{"compound": "Ti2Au2C", "space_group": "R-3m", "method": "GGA-PBEsol", "remark": "without LO-TO splitting", "highest optical phonon frequency at Γ [1/cm]": 677}
{"compound": "BaPdAlSi2", "space_group": "I-4m2", "method": "GGA-PBEsol", "elastic stiffness coefficient c33 [GPa]": 142.8, "elastic stiffness coefficient c44 [GPa]": 61.36, "isotropically averaged Drude plasma energy [eV]": 4.074, "ab-plane unscreened plasma frequency [eV]": 4.468, "free-carrier plasma energy in the c direction [eV]": 3.140, "⟨ρλ⟩ (orientational average) [10⁻¹⁶ Ω m²]": 20.86}
{"compound": "Au2Ga2Se3S", "space_group": "Pm", "method": "rVV10", "remark": "without LO-TO splitting", "highest optical phonon frequency at Γ [1/cm]": 330}
{"compound": "ordered In0.6Ga0.4P0.6Sb0.4", "space_group": "R3m", "method": "GGA-PBEsol", "remark": "without LO-TO splitting", "highest optical phonon frequency at Γ [1/cm]": 344}
{"compound": "delafossite AgInO2", "space_group": "R-3m", "system": "-1% uniaxial strain along [11-20]", "experiment": "unstrained AgInO2 (3-layer polytype, R-3m): highest zone-centre phonon 614 cm⁻¹ (powder, Raman)", "method": "WC", "remark": "without LO-TO splitting", "highest optical phonon frequency at Γ [1/cm]": 600}
{"compound": "Co2NiAl", "space_group": "P4/mmm", "system": "at 6 GPa", "method": "r²SCAN", "change in cell volume [%]": -2.933}
{"compound": "AuAg2Pd6Mg3", "space_group": "C2/m", "method": "SG4", "V/N [Å³/atom]": 15.5}
{"compound": "Cu2Cd3Zr3", "space_group": "P-62m", "system": "at the lattice parameters of Zr3Au3Cu2", "method": "GGA-PBEsol", "average nearest-neighbor distance [angstrom]": 2.684, "mean bond length between the Cd site and its 10 nearest neighbours [angstrom]": 2.891}